At the r2SCAN+rVV10 level, Na2WO4 (Fd-3m) shows a mean atomic volume of 13.2 Å3/atom. In experiments on it, the volume is 13.59 Å³/atom (298 K, diffraction).
At the optB86b-vdW level, PtS (P42/mmc) shows a mean atomic volume of 18.7 Å3/atom. In experiments on PtS (P42/mmc), the volume is 18.36 Å³/atom (diffraction).
According to HSE06+D3, hexagonal CuH (copper hydride) (P6<sub>3</sub>mc, hexagonal) has a mean atomic volume of 7.6 Å3/atom. In the lab, CuH (P63mc) shows a volume of 8.36 Å³/atom (diffraction).
At the DFT (LDA) level, cubic barium stannate shows a mean atomic volume of 13.6 Å3/atom. Measurements on it find a volume of 13.87 Å³/atom (diffraction).
According to BEEF-vdW, Li2CdGeS4 (Pmn21) has a mean atomic volume of 21.9 Å3/atom. In the lab, it shows a volume of 21.10 Å³/atom (296 K, diffraction).
At the DFT (LDA) level, orthorhombic GeS2 (Fdd2) shows a mean atomic volume of 23.9 Å3/atom. As measured, it has a volume of 24.82 Å³/atom (diffraction).
At the PBE0 level, monoclinic EuK<sub>2</sub>Se<sub>5</sub>Si (P2<sub>1</sub>/c, monoclinic) shows a mean atomic volume of 29.4 Å3/atom. Measurements on it find a volume of 28.44 Å³/atom (171 K, diffraction).
According to r2SCANh, tetragonal Fe<sub>2</sub>As (diiron arsenide) (P4/nmm, tetragonal) has a mean atomic volume of 14.4 Å3/atom. Experimentally, it has a volume of 13.10 Å³/atom (diffraction).
According to BLYP, Heusler AlCo<sub>2</sub>Ti (Fm-3m, cubic) has a mean atomic volume of 12.8 Å3/atom.
According to BEEF-vdW, diamond cubic Si (Fd-3m) has a mean atomic volume of 20.4 Å3/atom. In the lab, it shows a volume of 20.02 Å³/atom (diffraction).
According to DFT-r2SCAN, monoclinic Li(H<sub>2</sub>SeO<sub>3</sub>)(HSeO<sub>3</sub>) (lithium trihydrogen selenite) (Pc, monoclinic) has a mean atomic volume of 10.8 Å3/atom. As measured, it has a volume of 10.77 Å³/atom (diffraction).
According to PET-MAD (a learned potential that was trained on r2SCAN), at its own relaxed structure and not DFT's, FeSi-type osmium monosilicide has a mean atomic volume of 13.4 Å3/atom. Measurements on OsSi (P213) find a volume of 13.22 Å³/atom (diffraction).
At the DFT-HSE06 level, cubic In<sub>3</sub>La (Pm-3m, cubic) shows a mean atomic volume of 27.1 Å3/atom.
At the optB86b-vdW level, K3CdB5O10 (P21/c) shows a mean atomic volume of 13.4 Å3/atom. Experimentally, it has a volume of 13.75 Å³/atom (296 K, diffraction).
At the optB86b-vdW level, skutterudite cobalt triarsenide shows a mean atomic volume of 17.3 Å3/atom. Experimentally, it has a volume of 17.26 Å³/atom (diffraction).
At the DFT-r2SCAN level, D022 NbAl3 (I4/mmm) shows a mean atomic volume of 15.8 Å3/atom.